First-principles data

Crystal  Space group  System  Theory  Mean atomic volume [Å3/atom]  lab value
trigonal Al3Cu3Ir2  P3m1  (0001) plane strained biaxially by +0.5%  PET-OMAD-S (machine-learned potential)  14.2  -
B20 manganese silicide  -  -  SevenNet-0 (machine-learned potential)  11.6  volume = 11.82 Å³/atom (diffraction)
monoclinic Al6As4NP  Pm  -  DFT-LDA  19.4  -
Ag3ClI2  Imm2  -  GGA-PBEsol  30.8  -
monoclinic GeMg2Pb3S8Sn2  C2/m  -  GGA-PBEsol  22.5  -
trigonal thallous selenide  P-3m1  -  GGA-PBEsol  30.8  -
rhombohedral COSe  R3m  -  PBEsol+D3(BJ)  20.6  -
Ti8Fe6IrPt  I4/mmm  -1% biaxial strain in the (110) plane  GGA-PBEsol  12.9  -
NaMn3O6  C2/m  -  r²SCAN  11.7  -
Sc8Ge4N  R-3m  at 5 GPa  MACE-MPA-0 (machine-learned potential)  18.6  -
monoclinic InMg8Pd2Pt4Zn  P2/m  -  PET-MAD-S 1.6 (machine-learned potential)  16.3  -
hexagonal ordered Sn1.5Ge0.5N  P63/mmc  -  MACE-MPA-0 (machine-learned potential)  17.9  -
rhombohedral Co3GaMg2  R-3m  -  MS-PBEl  14.1  -
tetragonal Ge2MnNiSr  I-4m2  (110) plane strained biaxially by -1.5%  GGA-PBEsol  17.6  -
monoclinic Bi3La4Te  P2/c  (100) plane strained biaxially by +0.5%  HISS  36.0  -
monoclinic Cd2HgS4Zn  Pm  Pm site ordering, fraction of unlike pairs = 46%  r²SCAN  24.0  -